Simulation summary

Cu2Se3O10 (P1) was studied in r²SCAN+U+rVV10, where its total magnetic moment per atom equals 0.0 μ_B/atom.
Ni2K2Si2O7 (P-31m) was studied in r²SCANh, where its max. atomic moment equals 1.73 Bohr magnetons, its net magnetization equals 0.00 T and its energetic preference for ferromagnetism over the lowest-lying alternative ordering equals -3 meV per magnetic atom.
Within r²SCAN, ZnInAl4As5Te (Pc) is found to have a volume per atom of 25 A^3/atom.
La3WO6Cl3 (P63/m) was studied in r²SCAN+rVV10, where its volume per atom equals 16 A^3/atom. Experiment gives it a volume of 16.01 Å³/atom (295 K, diffraction).
Within r²SCAN+rVV10, Ga4ZnPbLi6F24 (P312) is found to have a calculated band gap of 3.8 eV.
Within r²SCAN+D4, Y6GeTe5 (P-3m1) is found to have a total magnetic moment per atom of 0.0 μ_B/atom.
Mg17Y9 (Cmmm) was studied in r²SCAN, where its ΔEf equals -0.1 eV atom⁻¹.
Within r²SCAN+rVV10, TiPbI6 (C2/c) is found to have a ΔEf of -0.8 eV atom⁻¹.